First-principles data

NaMgCuF6 (space group P312) | HSE06 hybrid DFT | calculated largest gap near E<sub>F</sub> 4.952 eV | calculated HOMO-LUMO gap 4.147 eV | maximum spin magnetic moment on a single atom 1.300 μB
TlSbSe<sub>2</sub> (space group P1, No. 1) | HSE06 hybrid DFT | calculated largest gap near E<sub>F</sub> 0.798 eV | calculated HOMO-LUMO gap 0.798 eV [expt.: TlSbSe2 (monoclinic, P21): band gap = 0.82 eV (single crystal)]
In4Ga3AlP8 (space group Pm), neutral In-on-Ga antisite (site 2 of 3), 32-atom cell | HSE06 hybrid DFT | calculated largest gap near E<sub>F</sub> 1.802 eV | calculated HOMO-LUMO gap 1.802 eV
ScCu<sub>4</sub>In<sub>3</sub>O<sub>8</sub> (space group P2/m, No. 10), S on the O site (site 2 of 4), site fraction 1/16 | r²SCAN+rVV10 | calculated largest gap near E<sub>F</sub> 0.742 eV | calculated HOMO-LUMO gap 0.742 eV
PbSnO<sub>3</sub> (space group C2/c, No. 15), neutral Pb on the Sn site (site 1 of 2), 40 atoms/cell | HSE06 hybrid DFT | calculated largest gap near E<sub>F</sub> 2.438 eV | calculated HOMO-LUMO gap 2.438 eV [expt.: undoped PbSnO3 (Fd-3m): band gap = 2.8 eV (powder, UV-vis diffuse reflectance)]
SbSe<sub>11</sub>Cl<sub>6</sub> (space group P1, No. 1), close dopant pair | HSE06+D3(BJ) (remark: doubtful: the cells may differ in a second way, such as a distortion that only some of them made, so their differences needn't come from the stated change) | calculated largest gap near E<sub>F</sub> 1.144 eV | calculated HOMO-LUMO gap 1.144 eV
FrRb<sub>3</sub>Te<sub>2</sub> (space group P-4m2, No. 115), neutral missing Te atom, 24 atoms/cell | HSE06 hybrid DFT | calculated largest gap near E<sub>F</sub> 1.388 eV | calculated HOMO-LUMO gap 0.772 eV
BaMg<sub>2</sub>Sb<sub>2</sub> (space group C2/c, No. 15), neutral Sb self-interstitial, 40 atoms/cell | HSE06 hybrid DFT | calculated largest gap near E<sub>F</sub> 1.011 eV | calculated HOMO-LUMO gap 0.000 eV
YAgPd<sub>6</sub>O<sub>8</sub> (space group Pm-3, No. 200), F on the O site, site fraction 1/16 | HSE06 hybrid DFT | calculated largest gap near E<sub>F</sub> 0.340 eV | calculated HOMO-LUMO gap 0.000 eV
Ga<sub>2</sub>AlN<sub>3</sub> (space group P-4m2, No. 115), As on the N site (site 1 of 3), site fraction 1/24 | DFT (PBEsol) | calculated largest gap near E<sub>F</sub> 0.952 eV | calculated HOMO-LUMO gap 0.952 eV [expt.: Ga2AlN3 (alloy, P63mc): band gap = 4.09 eV (film, photoluminescence peak)]
Ge<sub>3</sub>Si<sub>2</sub> (space group C2/c, No. 15) | PBE0 | calculated largest gap near E<sub>F</sub> 1.797 eV | calculated HOMO-LUMO gap 1.797 eV [expt.: Si0.4Ge0.6 (alloy, amorphous): optical gap = 1.41 eV (film, hydrogenated alloy)]
Ca2Bi2Se5 (space group P-3m1), As substituting for Se (next to 3 Bi), 5% As | SCAN0 (remark: doubtful) | calculated largest gap near E<sub>F</sub> 0.991 eV | total spin moment m<sub>s</sub> of the cell 0.500 μB | maximum spin magnetic moment on a single atom 0.118 μB
SrI<sub>4</sub> (space group P-1, No. 2), neutral missing I atom (next to 1 I and 3 Sr), 30 atoms/cell | sX-LDA | calculated largest gap near E<sub>F</sub> 1.328 eV | calculated HOMO-LUMO gap 1.328 eV | total spin moment m<sub>s</sub> of the cell 1 μB | maximum spin magnetic moment on a single atom 0.424 μB
Mg<sub>2</sub>BiVO<sub>6</sub> (space group Cmcm, No. 63) | optB86b-vdW | calculated largest gap near E<sub>F</sub> 3.265 eV | calculated HOMO-LUMO gap 3.265 eV
CuSiO<sub>3</sub> (space group Pmma, No. 51), Fe on the Cu site, site fraction 1/8 | r²SCANh (remark: not the ground state; doubtful) | calculated largest gap near E<sub>F</sub> 1.126 eV [expt.: undoped CuSiO3 (dehydrated dioptase, R-3): band gap = 3.52 eV (powder, 300 K, UV-VIS reflectance)]
GaAl<sub>4</sub>N<sub>5</sub> (space group Cm, No. 8), neutral N on the Al site (site 1 of 4), 50 atoms/cell | r2SCAN meta-GGA (remark: doubtful) | calculated largest gap near E<sub>F</sub> 0.979 eV